DFT results

Formula  Space group  measured  Functional  Volume [Å3/atom]
AgCuZnSiS4  Pna21, #33  -  HSE06  19.7
GeTa2O6  Cc, #9  -  r2SCAN  12.6
KGdSnO4  P-421m, #113  -  r2SCAN  14.9
Cu2ZnSiS4  Pmn21  volume = 18.26 Å³/atom (296 K, diffraction)  HSE06  18.3
LiSn4S8  F-43m  -  r2SCAN  22.8
magnesium ditantalate (MgTa2O6)  P321, #150  MgTa2O6 (P42/mnm): volume = 11.38 Å³/atom (diffraction)  r2SCAN  11.0
Zr2W3Re  R-3m  -  LDA  17.5
Ba3V4O13  C2/c  volume = 16.68 Å³/atom (diffraction)  HSE06  17.1
sodium lanthanum titanate (NaLaTi2O6)  R3, #146  -  r2SCAN  11.6
MgZrN2  R-3m, #166  -  r2SCAN  11.4
Sc(SH)S  R3m, #160  -  r2SCAN  19.8
CaFe3Ti4O12  Im-3, #204  -  r2SCAN+U  10.5
BePdI4  Ibam  -  r2SCAN  40.6
alpha-lutetium disilicate  -  Lu2Si2O7 (C2/m): volume = 12.51 Å³/atom (293 K, diffraction)  r2SCAN  11.5
PtMoO4  P21/c  -  r2SCAN+U  16.3
divanadium pentoxide (V2O5)  I-4, #82  V2O5 (Pmmn): volume = 12.91 Å³/atom (diffraction)  r2SCAN+U  11.6
Ti6Au3Tl  P-6m2, #187  -  r2SCAN+rVV10  17.9
Cd3(OH)2Br2Cl2  R-3m, #166  -  HSE06+D3  18.8
LuY4Co4Al3  Cmcm, #63  -  r2SCAN  19.8
SnV2Br6  P2/m, #10  -  r2SCAN+rVV10  29.3
Lu3V7WSiO24  P1, #1  -  HSE06  11.4
Ru8Al3Ge4Si3  P4/nmm, #129  -  r2SCAN  13.7
magnetoplumbite-type strontium hexagallate  -  -  r2SCAN  10.4
Li7Zn4GaN6  C222, #21  -  r2SCAN  9.4